compound & space group & system & method & result & observed \\
\hline
NaAg$_3$Li$_4$S$_4$ & P$\bar{4}$3m & - & GGA-PBE & lattice parameter a 6.050 Å; density 3.768 g/cm3; avg. NN distance r$_{NN}$ 2.607 Å & - \\
CdHgZn$_2$Se$_4$ & P3m1 & - & GGA-PBE & lattice parameter a 4.218 Å; c 13.94 Å; density 5.870 g/cm3; avg. NN distance r$_{NN}$ 2.543 Å; shortest Hg–X distance (X in the first shell) 2.670 Å; largest Hg–ligand distance in the first coordination shell 2.679 Å & - \\
Ti$_3$MoRuCo & P4mm & +1% (001) biaxial strain & GGA-PBE & lattice parameter a 3.109 Å; c 9.164 Å; density 7.491 g/cm3; avg. NN distance r$_{NN}$ 2.663 Å; shortest Mo–X distance (X in the first shell) 2.689 Å; largest Mo–ligand distance in the first coordination shell 2.716 Å & - \\
Nd$_2$FeCo$_3$Si$_4$ & P$\bar{4}$m2 & - & GGA-PBE & lattice parameter a 3.962 Å; c 9.912 Å & - \\
Hg$_2$SeTe & P3m1 & - & GGA-PBEsol & lattice parameter a 4.477 Å; c 7.337 Å; density 7.924 g/cm3; avg. NN distance r$_{NN}$ 2.701 Å; shortest Te–X distance (X in the first shell) 2.791 Å; largest Te–ligand distance in the first coordination shell 2.832 Å & - \\
CdGeN2 & P3m1 & at 3 GPa & GGA-PBE & lattice parameter a 3.299 Å; c 5.812 Å; density 6.457 g/cm3; avg. NN distance r$_{NN}$ 1.934 Å & - \\
CaMg2Sb2 & P-3m1 & -1.5% biaxial strain in the (0001) plane & GGA-PBEsol & lattice parameter a 4.573 Å; c 7.538 Å; density 4.041 g/cm3; avg. NN distance r$_{NN}$ 2.893 Å; shortest Mg–X distance (X in the first shell) 2.814 Å; largest Mg–ligand distance in the first coordination shell 2.919 Å & unstrained CaMg2Sb2 (Al2CaSi2 type, P-3m1): density = 3.95 g/cm³ (direct density measurement); unstrained CaMg2Sb2 (CaAl2Si2 type, trigonal, P-3m1): a = 4.66, c = 7.58 Å (literature diffraction) \\
PbSiCl6 & P312 & - & PBE+D3(BJ) & lattice parameter a 6.788 Å; c 5.968 Å; density 3.124 g/cm3; avg. NN distance r$_{NN}$ 2.319 Å; shortest Pb–X distance (X in the first shell) 2.884 Å; largest Pb–ligand distance in the first coordination shell 2.884 Å & - \\
Ga2AlP2As & P3m1 & -2% uniaxial strain along [1-100] & GGA-PBEsol & lattice parameter a 3.850 Å; c 9.597 Å; density 4.035 g/cm3; avg. NN distance r$_{NN}$ 2.365 Å; shortest Ga–X distance (X in the first shell) 2.355 Å; largest Ga–ligand distance in the first coordination shell 2.446 Å & - \\
NiFe & Pm-3m & - & GGA-PBEsol & lattice parameter a 2.807 Å; density 8.595 g/cm3; avg. NN distance r$_{NN}$ 2.431 Å & NiFe (tetrataenite, P4/mmm): density = 8.28 g/cm³ \\
Hf3ZrSe8 & P2/m & +1.5% biaxial strain in the (100) plane & PBE+D3(BJ) & lattice parameter a 6.031 Å; lattice parameter b 7.561 Å; c 6.538 Å; density 7.009 g/cm3; avg. NN distance r$_{NN}$ 2.681 Å; shortest Se–X distance (X in the first shell) 2.680 Å & - \\
low-temperature lithium arsenate & - & +1.5% (001) biaxial strain & GGA-PBE & lattice parameter a 6.431 Å; lattice parameter b 5.528 Å; c 4.985 Å; density 2.994 g/cm3; avg. NN distance r$_{NN}$ 1.823 Å; shortest Li–X distance (X in the first shell) 1.969 Å & Li3AsO4 (Pmn21): a = 6.276 Å (powder X-ray diffraction, on the paper's own axes); unstrained Li3AsO4 (orthorhombic, Pmn21): density = 3.07 g/cm³ (288 K) \\
SnGa$_2$O$_4$ & Ama2 & - & GGA-PBEsol & lattice parameter a 8.441 Å; lattice parameter b 9.487 Å; c 5.172 Å; density 5.166 g/cm3; avg. NN distance r$_{NN}$ 1.884 Å; shortest Sn–X distance (X in the first shell) 2.128 Å & - \\
Ge$_2$Ga$_2$Te$_5$ & P$\bar{3}$m1 & - & rev-vdW-DF2 & lattice parameter a 4.131 Å; density 6.280 g/cm3; avg. NN distance r$_{NN}$ 2.843 Å & - \\
rutile HfO2 & P42/mnm & -0.8% biaxial strain in the (001) plane & GGA-PBEsol & lattice parameter a 4.772 Å; c 3.215 Å; density 9.546 g/cm3; avg. NN distance r$_{NN}$ 2.062 Å; shortest O–X distance (X in the first shell) 2.062 Å; largest O–ligand distance in the first coordination shell 2.076 Å & unstrained HfO2 (tetragonal, P42/nmc): density = 10 g/cm³ \\
CoFe & Cmmm & at 4 GPa & GGA-PBEsol & lattice parameter a 2.760 Å; lattice parameter b 3.954 Å; c 3.918 Å; density 8.915 g/cm3; avg. NN distance r$_{NN}$ 2.396 Å; shortest Fe–X distance (X in the first shell) 2.396 Å & CoFe (phase not stated) at ambient pressure: density = 8.3 g/cm³ (Permendur, nominal 50% Co) \\
TbIrSi2 & Immm & - & GGA-PBE & lattice parameter a 4.208 Å; lattice parameter b 8.625 Å; c 15.76 Å; density 9.459 g/cm3; avg. NN distance r$_{NN}$ 2.551 Å; shortest Si–X distance (X in the first shell) 2.374 Å & - \\
G-phase Zr$_6$Co$_{16}$Ge$_7$ & - & - & GGA-PBE & lattice parameter a 11.57 Å & a = 11.625 Å (Mg6Cu16Si7 type) \\
Li$_8$VO$_6$ & R$\bar{3}$ & - & GGA-PBE & lattice parameter a 5.368 Å; c 14.97 Å; density 2.700 g/cm3; avg. NN distance r$_{NN}$ 1.927 Å; shortest Li–X distance (X in the first shell) 1.889 Å; largest Li–ligand distance in the first coordination shell 2.493 Å & - \\
Mg$_3$Cu$_2$O$_4$Cl$_2$ & I4/mmm & - & r²SCAN & lattice parameter a 3.717 Å; c 21.23 Å; density 3.792 g/cm3; avg. NN distance r$_{NN}$ 2.135 Å; shortest Mg–X distance (X in the first shell) 2.279 Å; largest Mg–ligand distance in the first coordination shell 2.357 Å & - \\
Nb$_4$CoP & P4/mcc & - & GGA-PBE & lattice parameter a 6.145 Å; c 5.037 Å & a = 6.118, c = 4.996 Å (Nb4CoSi type, X-ray diffraction) \\
Mg$_2$ZnO$_3$ & I4/mmm & -0.75% (001) biaxial strain & GGA-PBEsol & lattice parameter a 2.974 Å; c 12.75 Å; density 4.771 g/cm3; avg. NN distance r$_{NN}$ 2.103 Å; shortest Mg–X distance (X in the first shell) 2.103 Å; largest Mg–ligand distance in the first coordination shell 2.118 Å & - \\
yttrium metaborate & Ibam & +2.4% (100) biaxial strain & r²SCAN & lattice parameter a 5.967 Å; lattice parameter b 8.527 Å; c 7.946 Å; density 3.571 g/cm3; avg. NN distance r$_{NN}$ 1.483 Å; shortest B–X distance (X in the first shell) 1.339 Å & - \\
Sn$_3$Bi$_2$ & Pn$\bar{3}$m & under uniaxial strain of +4.5% in the [111] direction & GGA-PBE & lattice parameter a 7.327 Å; density 6.555 g/cm3; avg. NN distance r$_{NN}$ 3.168 Å; shortest Bi–X distance (X in the first shell) 3.165 Å; largest Bi–ligand distance in the first coordination shell 3.187 Å; mean transverse strain ε$_{trans}$ -2.213 % & - \\